Computed values

rhombohedral perovskite LaGaO3 by G0W0@r²SCAN → minimum direct gap from r²SCAN-based G₀W₀ 6.03 eV, E_g,dir − E_g (G0W0 on r2SCAN) 0.11 eV [expt.: LaGaO3 (Pnma): band gap = 4.4 eV]
Hg2Br (C2/m, #12), start: r²SCAN by G0W0@r²SCAN → minimum direct gap from r²SCAN-based G₀W₀ 1.25 eV, E_g,dir − E_g (G0W0 on r2SCAN) 0.44 eV